## Pb$_{2}$Zn$_{2}$STe$_{3}$ [No. 6]
r²SCAN results
mean electron mass: 0.17 electron masses

## BaAl2PbO6 [R-3]
mTASK results
mean electron mass: 0.74 electron masses

## Ca$_{2}$PdRh [No. 225]
PET-OMat-S (machine-learned potential) results
volume: 21 Å³ per atom

## InGa$_{2}$AlSb$_{4}$ [No. 82]
PET-MAD-S 1.6 (machine-learned potential) results
lowest optical phonon at the zone centre (negative if imaginary): 51.66 cm⁻¹

## YCu4Si2 [I4/mmm]
HSE03 results
density of states within about 0.2 eV of the Fermi level: 0.281 states/eV per atom

## Fr$_{2}$BaSrF$_{6}$ [No. 225]
HSE results
calculated smallest direct gap: 7.438 eV

## Mg$_{2}$ScSn [No. 123]
r²SCAN results
density of states within about 0.2 eV of the Fermi level: 0.351 states/eV per atom
mean Fermi velocity: 6.808 10⁵ m/s
Drude plasma energy (mean over directions): 4.611 eV
Drude plasma energy (in the basal plane): 4.740 eV
Drude plasma energy (along c): 4.340 eV
resistivity times mean free path, ρλ (mean over directions): 16.87 10⁻¹⁶ Ω m²

## ZrSiC$_{2}$ [No. 160]
r²SCAN results
remark: without LO-TO splitting
top optical phonon: 833 cm⁻¹

## R-Nb$_{2}$O$_{5}$, [010]–[001] shear strain: +5.4%
HSE results
calculated smallest direct gap: 4.402 eV
experiment: unstrained Nb2O5 (orthorhombic T-phase, Pbam): band gap = 3.42 eV (powder, UV-vis spectroscopy)

## TiNi$_{2}$P$_{2}$ [No. 139]
r²SCAN results
resistivity times mean free path, ρλ (along c): 20.55 10⁻¹⁶ Ω m²

## ScAuS$_{2}$ [No. 156]
GGA-PBEsol results
remark: without LO-TO splitting
top optical phonon: 371 cm⁻¹

## LiSeSbS [No. 6]
HSE results
shear modulus (Hill average): 17.44 GPa
Young's modulus (Hill average): 42.31 GPa
Poisson's ratio (Hill average): 0.213
longitudinal speed of sound in a polycrystal: 3.365 km/s
transverse speed of sound in a polycrystal: 2.032 km/s
elastic Debye temperature: 233.3 K

## Sr$_{2}$Li$_{2}$AsPO$_{8}$ [No. 38]
r²SCAN results
density: 3.684 g/cm³
mean distance to the nearest neighbour: 1.799 Å
lattice constant a: 6.769 Å
lattice constant b: 6.150 Å
lattice constant c: 9.160 Å
mean distance from the Li site to its first shell of neighbours: 2.098 Å

## MgZn$_{2}$SSe$_{2}$ [No. 71]
r²SCAN results
hole mass (harmonic mean over directions): 0.460 m_e

## SrGeSb2O8 [C2/m]
r²SCAN results
energy of formation: -1.7 eV per atom

## NaAlSi [P63/mmc]
HSE results
calculated band gap: 0.8 eV
experiment: NaAlSi (P4/nmm): band gap = 0 eV (a metal, no gap)